{"compound": "cubic LaAlO3", "space_group": "Pm-3m", "method": "r²SCAN+D3(BJ)-ATM", "atomic volume [Å^3/atom]": 11, "expt.": "volume = 11.11 Å³/atom (diffraction)"}
{"compound": "AgAl3As2Te2", "space_group": "P-4m2, No. 115", "system": "(100) plane strained biaxially by +1.6%, remaining dimensions unchanged", "method": "r²SCAN", "remark": "doubtful", "static ε_r": 10}
{"compound": "B2AsN", "space_group": "P-4m2, No. 115", "system": "at 8 GPa", "method": "PET-OMat-S (machine-learned potential)", "remark": "without LO-TO splitting", "top zone-centre optical mode [cm-1]": 835}
{"compound": "Pd", "space_group": "Fm-3m", "system": "+1.6% uniaxial strain along [111]", "method": "GGA-PBEsol", "atomic volume [Å^3/atom]": 15, "expt.": "unstrained Pd (Fm-3m): volume = 14.71 Å³/atom (diffraction)"}
{"compound": "CH5NO2", "space_group": "Pc, No. 7", "system": "at 3 GPa", "method": "PBEsol+D3(BJ)", "atomic volume [Å^3/atom]": 7}
{"compound": "Rb2AuCuSe2", "space_group": "C2/m", "method": "rev-vdW-DF2", "enthalpy of formation [eV atom⁻¹]": -0.7}
{"compound": "Ge2N2O", "space_group": "I4/mmm", "method": "GGA-PBEsol", "remark": "without LO-TO splitting", "top zone-centre optical mode [cm-1]": 931}
{"compound": "RuIr2Ag", "space_group": "P3m1, No. 156", "method": "MS2", "remark": "doubtful: it includes the strain energy of another functional's geometry", "enthalpy of formation [eV atom⁻¹]": 0.2}